Computed values

Co₅Cu (P2/m, #10), (010) in-plane biaxial strain of +3%, no out-of-plane cell relaxation | GGA-PBEsol | density of electronic states g(E) within roughly 0.2 eV on either side of the Fermi level 1.103 states/eV per atom | spin polarization near the Fermi level -71.16 % | maximum atom-resolved spin moment 1.669 μB | ⟨σ∥⟩ (tension positive) 13.11 GPa
PtGe (P63/mmc) | HSE06 hybrid DFT | density of electronic states g(E) within roughly 0.2 eV on either side of the Fermi level 0.311 states/eV per atom | average Fermi velocity 10.92 10⁵ m/s
ordered La₂Rh₂In₀.₅Ga₀.₅ (C2/m, #12) | GGA-PBEsol | calculated VBM–CBM gap 0.00 eV
C28H20N2O2S2 (P21/c), at 0.5 GPa | DD-r2SCANH | calculated lowest direct band-gap energy E_dir 2.733 eV
Ta₂NbW₅ (Cmmm, #65) | GGA-PBEsol | bulk modulus B0 277 GPa
ThCu2P2 (P-3m1) | MACE-MPA-0 (machine-learned potential) | ΔEf -0.77 eV per atom
IrCoAl2 (P4/mmm), +1% biaxial strain in the (001) plane | DFT-LDA | calculated VBM–CBM gap 0.00 eV
V3Cr3Ge2 (R32), +1.6% biaxial strain in the (0001) plane | optB88-vdW | density of electronic states g(E) within roughly 0.2 eV on either side of the Fermi level 0.536 states/eV per atom
Hf₂In₂C (R3̄m, #166), -1.5% (0001) biaxial strain | HSE06 hybrid DFT | calculated VBM–CBM gap 0.00 eV
Ti₄FeZn (P4/mmm, #123) | HSE06 hybrid DFT | ΔEf -0.06 eV per atom
Ba₂Pt₄GeSb₃ (P4̄m2, #115), +1.6% (110) biaxial strain | MACE-MPA-0 (machine-learned potential) | elastic strain energy 3.144 meV per atom | ⟨σ∥⟩ (tension positive) 1.290 GPa
BaMgAg2Al (F222), F222 order | GGA-PBEsol | V/N 24.2 Å^3/atom
UCd₂O₅ (C2/c, #15), +3% (001) biaxial strain | GGA-PBEsol | V/N 14.6 Å^3/atom
Lu₃IrO₆ (R3̄, #148) | r2SCAN meta-GGA | CBM effective mass 2.71 m_0
ordered WMn₂Ge₀.₅Si₀.₅ (P4/mmm, #123) | HSE06 hybrid DFT (remark: without LO-TO splitting) | top zone-centre optical mode 374 cm⁻¹
ordered Sn₀.₂₅Ge₀.₇₅Se₀.₇₅Te₀.₂₅ (Amm2, #38), +1% (100) biaxial strain | HSE06 hybrid DFT | lattice parameter a 4.084 angstrom | lattice parameter b 8.301 angstrom | lattice constant c 11.98 angstrom | crystallographic density Dx 5.734 g/cm^3 | mean NN distance 2.687 angstrom | minimum distance from Se to its nearest neighbors 2.555 angstrom
TaTi (P4/nmm, #129) | r2SCAN meta-GGA | density of electronic states g(E) within roughly 0.2 eV on either side of the Fermi level 1.740 states/eV per atom | average Fermi velocity 3.397 10⁵ m/s
WPd₂Au (R3̄m, #166) | PET-MAD-S 1.6 (machine-learned potential) | lowest q = 0 optical phonon frequency ν_opt (minus sign if imaginary) 47.69 cm⁻¹
SrCu₂Se₄ (I4₁/a, #88), +3.6% (001) biaxial strain | GGA-PBEsol | calculated VBM–CBM gap 0.00 eV
Ni₂AgSb (P4/mmm, #123) | HSE06 hybrid DFT | density of electronic states g(E) within roughly 0.2 eV on either side of the Fermi level 0.360 states/eV per atom | average Fermi velocity 7.831 10⁵ m/s | VRH shear modulus G 38.24 GPa | polycrystalline Young's modulus (Hill) 105.1 GPa | second-order elastic constant C11 220.2 GPa | second-order elastic constant C12 71.75 GPa
CdAl₂Te₄ (P4̄2m, #111), lattice parameters set to ZnAl₂Te₄ values | GGA-PBEsol | bulk modulus B0 45 GPa
ordered In₁.₅Al₀.₅NAs (P3m1, #156) | r2SCAN+SOC | calculated VBM–CBM gap 0.00 eV
CH₃SiNO (Pnma, #62), -2% (001) biaxial strain | HSE06+D3 | lattice parameter a 7.779 angstrom | lattice parameter b 6.449 angstrom | lattice constant c 7.189 angstrom | crystallographic density Dx 1.347 g/cm^3 | mean NN distance 1.348 angstrom | minimum distance from N to its nearest neighbors 1.191 angstrom [experimental value: CH3SiNO (Pnma): a = 7.96, b = 6.52, c = 7.1 Å (single crystal, 138 K, single-crystal X-ray diffraction, on the paper's own axes)]
Ge₆SiC (P3m1, #156), -2.4% (0001) biaxial strain | N12 | density of electronic states g(E) within roughly 0.2 eV on either side of the Fermi level 0.088 states/eV per atom | elastic strain energy 14.15 meV per atom | ⟨σ∥⟩ (tension positive) -4.849 GPa
Hg₂ZnSe₃ (P3̄m1, #164) | r2SCAN meta-GGA | density of electronic states g(E) within roughly 0.2 eV on either side of the Fermi level 0.431 states/eV per atom
Ca₂MnO₃Br (P4/nmm, #129) | rVV10 (remark: not the ground state) | density of electronic states g(E) within roughly 0.4 eV on either side of the Fermi level 0.170 states/eV per atom | spin polarization near the Fermi level 93.41 % | VRH shear modulus G 33.79 GPa | polycrystalline Young's modulus (Hill) 84.59 GPa | second-order elastic constant C11 143.6 GPa | second-order elastic constant C12 68.14 GPa
Al4Nb3C6 (R-3m) | PET-OMAD-S (machine-learned potential) | V/N 11.2 Å^3/atom
BiMn₂F₉ (P3̄m1, #164) | optB88-vdW | total magnetic moment per atom 0.67 Bohr magnetons per atom
Ru9Pt (P-6m2) | r2SCAN meta-GGA | density of electronic states g(E) within roughly 0.2 eV on either side of the Fermi level 0.850 states/eV per atom
Ru2Ir4CoCu (C222) | HSE06 hybrid DFT | total magnetic moment per atom 0.61 Bohr magnetons per atom
MnFe₈Co₃Ni₄ (P4mm, #99) | PBEsol+DMFT | max. long-lived d moment (PM state) 2.088 μB | largest instantaneous d-shell magnetic moment 2.517 μB
Rb2KAu3Bi2 (R-3m) | MS0 | mh* (harmonic average over directions) 0.414 m_0